CuAgGa4As2Te4 (C222) was studied in PBEsol (remark: doubtful: it relaxed to a cell whose proportions differ from the given one's by over 8%), where its cell volume per atom equals 26.5 Å³/atom.
FeCo3Ni8 (P-31m) was studied in r²SCAN, where its cell volume per atom equals 10.7 Å³/atom.
Within PBEsol, VMoB2 (Pmc21) is found to have a cell volume per atom of 9.6 Å³/atom.
Nb3PtS8 (P-3m1) was studied in GFN1-xTB (tight binding), where its cell volume per atom equals 15.4 Å³/atom.
BaPbCr2O8 (I-4) was studied in PET-MAD-S 1.6 (machine-learned potential), where its cell volume per atom equals 14.8 Å³/atom.
LiAgAl2S4 (I-4) was studied in PET-OMAD-S+D3(BJ) (machine-learned potential), where its cell volume per atom equals 19.4 Å³/atom.
Fe6AlSi5 (Immm) was studied in PBEsol, where its cell volume per atom equals 10.5 Å³/atom.
Within PBEsol, Ba3In2AsP3 (Cm) is found to have a cell volume per atom of 28.8 Å³/atom.
Sc6Fe3Zn3BC2 (C2/m) was studied in PBEsol, where its cell volume per atom equals 14.9 Å³/atom.
Within PBEsol, CoNiIn12 (I4/mmm) is found to have a cell volume per atom of 22.6 Å³/atom.
Within PET-OMat-S (machine-learned potential), Rb2IrClBr5 (I4mm) is found to have a cell volume per atom of 33.3 Å³/atom.
Pd4Bi3 (I4/mmm) was studied in r²SCAN, where its cell volume per atom equals 20.1 Å³/atom.
Within PET-OMAD-S (machine-learned potential), CdZn4S5 (Imm2) is found to have a cell volume per atom of 20.2 Å³/atom.
Within PBEsol, ScAsO3 (R3m) is found to have a cell volume per atom of 14.4 Å³/atom.
Within r²SCAN, IrNi3B2 (C2/m) is found to have a cell volume per atom of 10.2 Å³/atom.
Co6PdPtNi (Cm) was studied in PBEsol, where its cell volume per atom equals 11.5 Å³/atom.
ordered Pt3Al0.5Ga0.5 (I-42m) was studied in PBEsol, where its cell volume per atom equals 14.6 Å³/atom.
Within r²SCAN, La2YP2 (P4/mbm) is found to have a cell volume per atom of 25.7 Å³/atom.
CoCuCr2O8 (C2/m) was studied in PBEsol, where its cell volume per atom equals 11.2 Å³/atom.
Cu4Bi4Hf2O8Se3S (Amm2) was studied in SevenNet-l3i5 (machine-learned potential), where its cell volume per atom equals 15.2 Å³/atom.
CoRh2Pd12 (C2/m) was studied in SevenNet-0 (machine-learned potential), where its cell volume per atom equals 15.0 Å³/atom.
Within SevenNet-l3i5 (machine-learned potential), Fe5Sn3 (Cmmm) (remark: doubtful: it relaxed to a cell whose proportions differ from the given one's by over 8%) is found to have a cell volume per atom of 15.1 Å³/atom.
Within PET-OMAD-S (machine-learned potential), Ti2VPd (Ama2) is found to have a cell volume per atom of 14.8 Å³/atom.
PtCo2CuRuAl5 (Cm) was studied in BEEF-vdW, where its cell volume per atom equals 14.3 Å³/atom.
Within PBEsol, Pb5HgSe6 (C2/m) is found to have a cell volume per atom of 27.5 Å³/atom.
ZrTl2Ga (Fmmm) was studied in HSE12s, where its cell volume per atom equals 21.7 Å³/atom.
Cr4Fe (C2/m) was studied in MACE-MPA-0 (machine-learned potential), where its cell volume per atom equals 11.8 Å³/atom.
Within r²SCAN, Ba8ZnGa2 (C2/m) is found to have a cell volume per atom of 43.4 Å³/atom.
Within MACE-MPA-0 (machine-learned potential), ordered Y2Hf0.5Zr0.5As2.5P0.5 (Cm) is found to have a cell volume per atom of 22.6 Å³/atom.
In the lab, TaN (P-6m2) shows a volume of 10.78 Å³/atom (diffraction). Within TM, WC-type tantalum nitride is found to have a cell volume per atom of 10.8 Å³/atom.
Within HSE06, Ir2Bi2TeS (P21) is found to have a cell volume per atom of 21.4 Å³/atom.
Ba2SO (Pnnm) was studied in r²SCAN, where its cell volume per atom equals 27.4 Å³/atom.